DFT results

Formula  Symmetry  System  Method  Remark  Volume per atom [Å³/atom]  experiment
Nb7Pb  I4/mmm  -  DFT (PBEsol)  -  18  -
ordered Mg2Sn0.5Si0.5O4  P3m1  +1% uniaxial strain along [1-100]  rigid-ion Morse (force field)  -  12  -
nevskite (bismuth monoselenide)  -  -  r2SCAN+D3(BJ)  -  30  BiSe (Fm-3m): volume 26.87 Å³/atom (diffraction)
Cu3Pb3Se5Te  P3m1  -  DFT (PBEsol)  -  22  -
SrFeRuO6  P312  -  DFT (PBEsol)  doubtful  13  -
Al5FeHf  P4/mmm  -  DFT (PBEsol)  -  16  -
Se  R-3m  -  PET-MAD-S 1.6+D3(BJ) (machine-learned potential)  -  26  Se (P21/c): volume 30.28 Å³/atom (diffraction)
Cs2F4O2Te  I4/mmm  at 3 GPa  DFT (PBEsol)  doubtful: two programs disagree under PBEsol  18  -
ordered Mg0.25Zn0.75Se  P-4m2  -  PET-OMat-S (machine-learned potential)  -  24  -
PdS6Ta2  C2/m  -1.5% biaxial strain in the (001) plane  r2SCAN+D3(BJ)  -  19  unstrained PdS6Ta2 (C2/m): volume 19.25 Å³/atom (diffraction)
GaNi4Sc5  P4/mmm  -  PET-OMat-S (machine-learned potential)  -  16  -
CoPd  R-3m  at 3 GPa  MEAM (force field)  -  13  -
CaCuO2  Pmmn  -  optB88-vdW  doubtful: it relaxed to a cell whose proportions differ from the given one's by over 8%  12  -
NbU2  P6/mmm  -  OFR2  -  19  -
INiO6Rb  P312  -  DFT (LDA)  -  15  -
MnPd6Zn  P4/mmm  -  DFT (PBEsol)  -  14  -
AuIn2Ir11Sc2  I4/mmm  -  DFT (PBEsol)  -  15  -
lanthanum chromate(V) (LaCrO4)  I4_1/a  spins alternating (001) planes  DFT (PBEsol)  -  13  -
Cd2Pb3S6Sn  P3m1  -  r2SCANh  -  24  -
Pb5Sn2Se7  Immm  -  DFT (PBEsol)  -  28  -
A15 Cr3Ge  -  -1% uniaxial strain along [111]  AM05  -  11  -
ClMgO6Tl  P312  -  DFT (PBEsol)  doubtful: two programs disagree under PBEsol  11  -
fcc Rn  -  started as R-3m  r2SCAN+D3(BJ)  -  66  -
Sb4Te3  R-3m  -1.5% uniaxial strain along [11-20]  LDA+SOC  -  30  -
C2H6N4Se2  P2_1/c  -  BEEF-vdW  -  13  -
Al2Ga3N3Sb2  Cm  -  DFT (r2SCAN)  -  18  -
ordered CsMg0.5Cd0.5Sb0.75As0.25  Fmm2  at 1.5 GPa  PET-OMat-S (machine-learned potential)  -  34  -
AsPd5  C2/m  -  MACE-MPA-0 (machine-learned potential)  -  16  AsPd5 (C2): volume 14.81 Å³/atom (diffraction)
CdPbS2  P3m1  -  DFT (PBEsol)  -  29  -
CsRbCu2F6  I422  at 4 GPa  MACE-MPA-0 (machine-learned potential)  -  15  -
ordered NbMnNiAl0.75Ga0.25  P-43m  -  DFT (PBEsol)  -  13  -
MnNiO7V2  C2  -1.5% uniaxial strain along [001]  hybrid DFT (HSE06)  not the ground state; doubtful: it relaxed to a cell whose proportions differ from the given one's by over 8%  12  -